First-principles data

Within PBE0@PBE, ordered In0.75Ga0.25Se (P3m1) (+2% uniaxial strain along [1-100]) is found to have a computed smallest direct gap of 1.451 eV. An atomically thin sheet of indium monotelluride was studied in DFT (LDA), where its lowest optical phonon at the zone centre (negative if imaginary) equals 32.43 cm⁻¹. Fe10V2Er (Immm) was studied in DFT-PBE, where its energy of formation equals -0.08 eV/atom. An atomically thin sheet of ordered WTe1.5S0.5 was studied in PW91 (remark: doubtful), where its ionization energy equals 4.65 eV. ordered Cd0.6Zn0.4O (R-3m) (+2% uniaxial strain along [0001]) was studied in PET-MAD-S 1.6 (machine-learned potential), where its volume equals 11.7 Å³/atom. Within DFT-r2SCAN, PtPdGeSi (Pm) (+1.6% uniaxial strain along [100]) is found to have a volume of 15.7 Å³/atom. Within DFT-r2SCAN, Ca3SiSe (Imma) (-3% biaxial strain in the (001) plane) is found to have a volume of 29.9 Å³/atom. Within DFT-PBE, SnGeSi2N4 (I-4) is found to have a density of states within about 0.2 eV of the Fermi level of 0.119 states/eV per atom. Within EAM (force field), Al2Cu2Ti3 (I4mm) is found to have a volume of 15.9 Å³/atom. In experiments on unstrained InGaO3 (P63/mmc), the volume is 11.42 Å³/atom (diffraction). InGaO3 (R32) (+1% biaxial strain in the (0001) plane) was studied in PET-MAD-S 1.6 (machine-learned potential), where its volume equals 11.3 Å³/atom. Within DFT-PBEsol, Cd4CaSrAs4 (C2/m) (remark: doubtful: the gap is so narrow that the bands may be inverted) is found to have a mean electron mass of 0.03 m_e. Within rev-vdW-DF2, Mo2WNbSe8 (Pmm2) (+3% biaxial strain in the (010) plane) is found to have a volume of 22.4 Å³/atom. NbLaBa2O6 (C2/m) (-1% biaxial strain in the (100) plane) was studied in DFT-PBEsol (remark: doubtful), where its hole mass (harmonic mean over directions) equals 1.786 m_e. A sheet of BiAsSe2Te was studied in DFT-PBEsol, where its mean distance to the nearest neighbour equals 2.786 Å, its height between the outermost atoms equals 7.010 Å, its lattice constant a equals 4.005 Å and its mean distance from the As site to its 6 nearest neighbours equals 2.803 Å. WSnNa2O6 (R-3) (+1.5% biaxial strain in the (0001) plane) was studied in DFT-PBE, where its computed smallest direct gap equals 2.859 eV. WSnO5 (Pmn2_1) was studied in DFT-PBEsol, where its density equals 6.445 g/cm³, its mean distance to the nearest neighbour equals 1.886 Å, its lattice constant a equals 3.797 Å, its lattice constant b equals 3.859 Å, its lattice constant c equals 13.45 Å and its mean distance from the Sn site to its 5 nearest neighbours equals 2.020 Å. WCdMg2O6 (Imm2) was studied in LAK (remark: doubtful), where its hole mass (harmonic mean over directions) equals 1.261 m_e. Within DFT-PBE, ordered Si0.5Sn0.5 (P6_3/mmc) is found to have a mean Fermi velocity of 10.48 10⁵ m/s, a shear modulus (Hill average) of 21.51 GPa, a Young's modulus (Hill average) of 57.61 GPa, a Poisson's ratio (Hill average) of 0.339, a longitudinal speed of sound in a polycrystal of 4.114 km/s and a transverse speed of sound in a polycrystal of 2.029 km/s. ZnCuCl4 (P-4m2) was studied in DFT-r2SCAN (remark: doubtful: it includes the strain energy of another functional's geometry), where its energy of formation equals -0.98 eV/atom. Within DFT-HSE06, an atomically thin sheet of ordered GaTe0.5Se0.5 is found to have a computed band gap of 1.99 eV. Within DFT (LDA), WSi (Cmmm) is found to have an energy of formation of 0.12 eV/atom. Al2GaLuO6 (Cm) was studied in PBEsol+U, where its hole mass (harmonic mean over directions) equals 2.286 m_e. SnTiSr2O6 (P4/mmm) (P4/mmm order with 33% unlike pairs) was studied in rigid-ion Morse (force field), where its volume equals 12.8 Å³/atom. ZnCdGeO4 (Imma) (on the lattice of CdZnSnO4) was studied in HSE06@PBE, where its computed smallest direct gap equals 1.891 eV. Within mBJ, ZnNi3O4 (R-3m) (-2% biaxial strain in the (0001) plane) is found to have a net moment of 0.00 μB/atom. Zr4C3N (R-3m) was studied in DFT-PBEsol, where its volume equals 12.5 Å³/atom. Within DFT-PBEsol, Co6MoTi (P-6m2) is found to have a density of states within about 0.2 eV of the Fermi level of 0.926 states/eV per atom. WNbSi (P-62m) was studied in WC (remark: doubtful), where its density of states within about 0.2 eV of the Fermi level equals 0.365 states/eV per atom. Within DFT-r2SCAN, Pt2RbCs3Cl12 (P-4m2) is found to have a computed band gap of 2.25 eV. Within MACE-MPA-0 (machine-learned potential), InCo3BiS2 (R-3m) (-3% biaxial strain in the (0001) plane) is found to have an energy relative to the unstrained cell of 15.12 meV/atom and a mean in-plane stress, positive in tension of -5.177 GPa. Within r2SCAN+rVV10, iron(II,III) sulfide (Fd-3m) is found to have a density of states within about 0.4 eV of the Fermi level of 0.624 states/eV per atom, a spin polarisation near the Fermi level of -9.45 % and a largest spin moment on one atom of 2.351 μB. Within PBE+D3(BJ), Mo2WTaS8 (P3m1) is found to have a density of 6.366 g/cm³, a mean distance to the nearest neighbour of 2.418 Å, a lattice constant a of 3.190 Å, a lattice constant c of 24.07 Å and a mean distance from the Ta site to its 6 nearest neighbours of 2.443 Å.